Crystal; Symmetry; System; Functional; Result; measured
BaSrCrNbO6; F-43m; spins ferromagnetic; r²SCAN; atomic volume 12.7 Å3/atom; -
Mn₂CoSn; F4̄3m, cubic; P = 10 GPa; LAK; net magnetization 2.24 μB/atom; Mn2CoSn (F-43m) at ambient pressure: saturation moment per atom = 0.745 μB (polycrystal, 5 K, SQUID)